tetragonal GeO₂
functional: HSE06@PBE
calculated bandgap energy: 2.95 eV
experiment: band gap 4.68 eV (rutile, 10 K, optical absorption)

hexagonal BN, -2% biaxial strain parallel to (0001)
functional: HSE06@PBE
calculated bandgap energy: 5.00 eV
experiment: unstrained BN (hexagonal, P63/mmc): band gap 6.4 eV (approximate)

paraelectric LiNbO₃ (R3̄c, No. 167)
functional: LDA (VWN)
calculated bandgap energy: 2.44 eV
experiment: LiNbO3 (trigonal, R3c): band gap 4.2 eV (single crystal)

HfGeSi2O8 (I-4m2), +1.6% biaxial strain in the (001) plane
functional: PBE0@PBE
calculated bandgap energy: 3.49 eV

hcp Ir (P63/mmc), at 20 GPa
functional: WC
calculated bandgap energy: 0.00 eV
experiment: Ir (fcc, Fm-3m) at ambient pressure: band gap 0 eV (a metal, no gap)

SiC2 (P-3m1), +1% biaxial strain in the (0001) plane, other dimensions held
functional: optB86b-vdW
calculated bandgap energy: 0.44 eV

AlIn₂N₆Sc₃ (P3m1, No. 156)
functional: HSEsol
calculated bandgap energy: 1.66 eV

CO₂Sn₂ (I4̄m2, No. 119)
functional: GW (G0W0 from PBE)
calculated bandgap energy: 0.77 eV